Si₂Th₃ (space group P4/mbm, tetragonal), -2% biaxial strain in the (100) plane; r²SCAN; theoretical E_gap: 0.00 eV
GeSiTi (space group F222, orthorhombic); r²SCAN; theoretical E_gap: 0.00 eV
In3GaO6 (space group R3); HSE06@PBE; theoretical E_gap: 2.92 eV
CaMg₂Sb₂ (space group P3̄m1, trigonal), +2.4% uniaxial strain along [1-100], other dimensions held; GGA-PBE; theoretical E_gap: 0.68 eV
cubic CaO₃Ti (space group Pm3̄m, cubic); GW (G0W0 from PBE); theoretical E_gap: 3.36 eV; vs expt.: CaO3Ti (Pnma): band gap = 3.62 eV
GaK₃Se₃ (space group P2₁/c, monoclinic), -4.5% biaxial strain in the (010) plane, other dimensions held; HSE06@PBE; theoretical E_gap: 3.15 eV
AgAl (space group Pmmn, orthorhombic); RPBE; theoretical E_gap: 0.00 eV
As₂Ga₂In₂PSb (space group C2, monoclinic), at 6 GPa; GGA-PBE; theoretical E_gap: 0.34 eV
wolframite-type O₄ScTa, -3% biaxial strain in the (001) plane; HSE; theoretical E_gap: 5.81 eV
Se₂Sr (space group I4/mcm, tetragonal); WC; theoretical E_gap: 0.39 eV
MgO₄Zn₃ (space group Pmm2, orthorhombic); GW (G0W0 from PBEsol); theoretical E_gap: 2.28 eV; vs expt.: Mg0.25Zn0.75O (alloy, wurtzite, P63mc): band gap = 3.8 eV (film, 300 K, optical absorption)
MgCdZn2Se4 (space group Pm); GLLB-SC; theoretical E_gap: 2.15 eV
Br₃Cs₂Ge₂I₃ (space group Cm, monoclinic); GW (G0W0 from PBE); theoretical E_gap: 0.96 eV
Ge₄SSe₃ (space group Pm, monoclinic), +2% uniaxial strain along [100], other dimensions held; rev-vdW-DF2; theoretical E_gap: 0.96 eV; vs expt.: GeS0.25Se0.75 (alloy, Pnma): band gap = 1.27 eV (nanostructure, diffuse reflectance)
Hf₂SSe₅Zr (space group P3m1, trigonal), -0.5% uniaxial strain along [0001]; HSE06@PBE; theoretical E_gap: 1.19 eV
Cl₆KRbTi (space group F4̄3m, cubic), +0.5% uniaxial strain along [001]; GW (G0W0 from PBEsol); theoretical E_gap: 4.68 eV
SnWS3Se (space group P3m1); r2SCAN+D3(BJ) (remark: doubtful: the gap is so narrow that the bands may be crossed or inverted); theoretical E_gap: 0.02 eV
cubic Li₂S; WC; theoretical E_gap: 3.32 eV
Mo2STe3 (space group P3m1); HSE06@PBE; theoretical E_gap: 0.77 eV
NiSc₃Si₃ (space group C2/m, monoclinic), -4.5% biaxial strain in the (001) plane; BLYP; theoretical E_gap: 0.00 eV
In3GaSe3S (space group P3m1), +3% biaxial strain in the (0001) plane; HSEsol (remark: doubtful: the step to a band edge, which was taken from another method's bands, may not hold here); theoretical E_gap: 0.30 eV
Al₂Ga₃InP₆ (space group Pm, monoclinic), +1% uniaxial strain along [010]; GGA-PBE; theoretical E_gap: 1.51 eV
CaMnAsBi (space group I4/mmm), +3% biaxial strain in the (001) plane; HSE03 (remark: doubtful: the step to a band edge, which was taken from another method's bands, may not hold here); theoretical E_gap: 0.46 eV
Hf₃N₇Ti₄ (space group R3̄m, rhombohedral), at 16 GPa; GGA-PBE; theoretical E_gap: 0.00 eV
Te (space group Pm3̄m, cubic), -1% uniaxial strain along [110]; WC+SOC; theoretical E_gap: 0.00 eV; vs expt.: unstrained Te (P3121): band gap = 0.33 eV (0 K)
AsW (space group I4₁md, tetragonal), on the lattice of TaAs; HSE; theoretical E_gap: 0.00 eV
WMoS4, sheet; HSE; theoretical E_gap: 2.23 eV
BiTaTe₄ (space group P6̄m2, hexagonal), -1.5% uniaxial strain along [11-20]; optB88-vdW; theoretical E_gap: 0.00 eV
CSi (space group R3̄m, rhombohedral), +0.8% uniaxial strain along [11-20]; HSE06@PBE; theoretical E_gap: 1.25 eV; vs expt.: unstrained CSi (phase not stated): band gap = 2.86 eV (single crystal, 300 K, optical absorption)
orthorhombic MgN₂Si, +2.4% biaxial strain in the (010) plane; PBE0@PBE; theoretical E_gap: 5.91 eV; vs expt.: unstrained MgN2Si (wurtzite-type superstructure, orthorhombic, Pna21): band gap = 5.6 eV (powder, X-ray absorption and emission spectroscopy)
ThOSe (space group P4/nmm), on the lattice of ThOTe; PBE0; theoretical E_gap: 2.67 eV; vs expt.: unstrained ThOSe (P4/nmm): band gap = 1.65 eV (single crystal, single-crystal optical absorption)
GaP, 2D sheet; HSE; theoretical E_gap: 2.23 eV